DFT results

2H-silicon carbide (P63mc, No. 186) (at 12 GPa, starting from the wurtzite structure) was studied in HSE06@PBE, where its theoretical band gap equals 3.14 eV. Experiment gives SiC (2H, P63mc) at ambient pressure a band gap of 3.3 eV (298 K, indirect, approximate).
RbCsClI (P4mm, No. 99) (ε_biax = -3.6% in the (001) plane) was studied in GW (G0W0 from LDA), where its theoretical band gap equals 6.26 eV.
MoVSe4 (Pc) was studied in PBE, where its theoretical band gap equals 0.00 eV.
SnHfGe4Si2O16 (Cm, No. 8) (ε_biax = -3% in the (100) plane) was studied in HSE06@PBE, where its theoretical band gap equals 4.69 eV.
GeBi2Sb2I2 (R-3m, No. 166) was studied in PBE, where its theoretical band gap equals 0.31 eV.
ZrLaNO2 (I212121, No. 24) was studied in HSE06, where its theoretical band gap equals 3.35 eV. When ZrLaNO2 (Pnma) is measured, the band gap is 2.8 eV.
wolframite-type nickel(II) tungstate (antiferromagnetic order between adjacent (001) planes) was studied in HSE06, where its theoretical band gap equals 3.81 eV. Experimentally, NiWO4 (P2/c) has an optical gap of 3.0 eV (from a Tauc plot that assumes an indirect gap, at room temperature, by optical absorption, on a platelet of compacted powder).
lead-tin yellow type I (Pb2SnO4) (P42/mbc, No. 135) (+2.4% biaxial strain parallel to (100), zero out-of-plane strain) was studied in PBE, where its theoretical band gap equals 1.99 eV.
Within vdW-DF-C09, InF3 (R-3c) (started as R-3c) is found to have a theoretical band gap of 3.76 eV. Experiment gives it a band gap of 8.2 eV.
Within r2SCAN, wurtzite magnesium telluride (ε_biax = +0.5% in the (0001) plane) is found to have a theoretical band gap of 3.10 eV. As measured, unstrained MgTe (β, wurtzite, P63mc) has a band gap of 3.49 eV (direct).
Within PBEsol, Cs2NaBr3 (P-3m1) is found to have a theoretical band gap of 3.98 eV.
Al2B4N3Sb3 (Amm2, No. 38) was studied in LDA, where its theoretical band gap equals 0.00 eV.